Simulation summary

| crystal | space group | case | experiment | theory | result |
|---|---|---|---|---|---|
| Ba5Sb2O2 | Pnma | - | - | HSE06 | theoretical band gap E_g 1.6 eV |
| BaTe2F10 | C2/c | - | - | HSE06 with spin-orbit coupling | minimum direct gap minus fundamental gap from HSE06 with spin-orbit coupling 0.13 eV; E_g(HSE06) − E_g(HSE06+SOC) 0.10 eV |
| ThAsS | P4/nmm | - | - | r2SCAN+rVV10 | total magnetic moment per atom 0.0 μB/atom |
| ZrNiAl-type LaPtSn | - | - | - | r²SCAN | total magnetic moment per atom 0.0 μB/atom |
| DyAgSe2 | I41md | - | - | HSE06 | V/N 25 Å³/atom |
| Nb₂MoB₂ (201) | P4/mbm | - | - | the study of adsorption in BEEF-vdW (on RPBE's structures) | BEEF-vdW ensemble uncertainty in the H adsorption energy 0.05 eV; Bayesian error estimate for the CO adsorption energy (BEEF-vdW) 0.12 eV; standard deviation of E_ads(H) − E_ads(CO) over the BEEF-vdW ensemble 0.09 eV |
| t-platinum dibismuthide | - | - | PtBi2 (Pa-3): volume 25.09 Å³/atom (diffraction) | r2SCAN+D4 | V/N 26 Å³/atom |
| beta-carborundum | - | - | smallest direct gap 5.8 eV (3C, X5v-X1c critical point transition, assigned with band calculation, reflectivity), density 3.22 g/cm³ (β, face-centered cubic, X-ray density) | HSEsol | theoretical lowest direct bandgap 5.70 eV; ρ_calc 3.27 g/cm3; formation energy with respect to competing phases -311 meV per atom |
| Pd3CuAl | Cmmm | - | - | r²SCAN | V/N 14 Å³/atom |
| InSiSe₃ | P3̄1m | - | - | DD-RSH-CAM | theoretical fundamental gap at the DD-RSH-CAM level 1.91 eV |
| Li₂Mn₂O₃ | R3̄m | neutral oxygen-site vacancy | - | r2SCAN+U | M_tot(with vacancy) − M_tot(pristine) 0.00 μ_B |
| Zn₆VO₄(PO₄)₃ | P1 | substitutional iron on the phosphorus site | - | the study of a defect (r2SCAN, along one configuration coordinate) | defect luminescence FWHM at 300 K 0.66 eV; defect Huang-Rhys factor S 18.7 |